Calculated properties

Q: What does PBEsol give for NiSi3P4 (I-42m) (-4.5% biaxial strain in the (001) plane)?
A: The softest optical mode frequency at q = 0 (negative if unstable) is 122.5 1/cm.

Task: estimate the HSE03 result for zinc-blende AlAs (F-43m) (+1.5% biaxial strain in the (110) plane).
Answer: computed Eg 1.84 eV
When unstrained AlAs (zinc blende, F-43m) is measured, the band gap is 2.2 eV (300 K).

Q: What does PBE give for gamma-VH2 (Fm-3m)?
A: The near-Fermi-level density of states (DOS, window half-width ≈ 0.2 eV) is 0.485 states/eV per atom and the average Fermi velocity is 3.365 10⁵ m/s.

Q: What does PET-OMAD-S (machine-learned potential) give for chalcopyrite AgAlS2?
A: The GH is 18.58 GPa, the E_Hill is 51.29 GPa, the elastic tensor component C11 is 90.11 GPa, the elastic tensor component C12 is 65.94 GPa, the elastic tensor component C13 is 61.66 GPa and the elastic tensor component C33 is 84.57 GPa.

Q: What does LDA give for antifluorite Rb2Se (Fm-3m) (-2.25% biaxial strain in the (001) plane)?
A: The computed Eg is 1.67 eV.

Q: What does PBEsol give for Cu (Fm-3m) ((001) biaxial strain, ε = -0.75%)?
A: The resistivity–mean free path product in the basal plane is 6.486 10⁻¹⁶ Ω m², the ρλ along the c-axis is 6.441 10⁻¹⁶ Ω m², the strain energy Es is 0.649 meV atom⁻¹ and the average in-plane stress (tensile positive) is -1.344 GPa.

Task: estimate the PBEsol result for 2H-AgGaO2 (remark: without LO-TO splitting).
Answer: highest Γ-point phonon frequency 687 1/cm
As measured, AgGaO2 (3-layer polytype, R-3m) has a highest zone-centre phonon of 674 cm⁻¹ (powder, Raman).

Q: What does PBEsol give for L12 Ir3Nb (cell parameters taken from HfIr3)?
A: The near-Fermi-level density of states (DOS, window half-width ≈ 0.2 eV) is 0.411 states/eV per atom and the average Fermi velocity is 5.890 10⁵ m/s.

Task: estimate the LDA result for CVZr (R3m).
Answer: V/N 13.3 Å^3/atom

Q: What does WC give for beta-cristobalite SiO2 (I-42d)?
A: The effective mass of electrons is 0.56 m0.
In experiments on SiO2 (amorphous), the electron mass is 0.5 m_e (film, tunnelling effective mass, thermally grown thin oxide, Fowler-Nordheim tunnelling).

Task: estimate the PBEsol result for fluorite-type Al2Au (pressurized to 2.5 GPa).
Answer: electron-phonon coupling strength λ 0.323 and electron mean free path λ (300 K) 19.15 nm

Task: estimate the PBEsol result for CuPSr (P6_3/mmc).
Answer: enthalpy of formation -0.86 eV atom⁻¹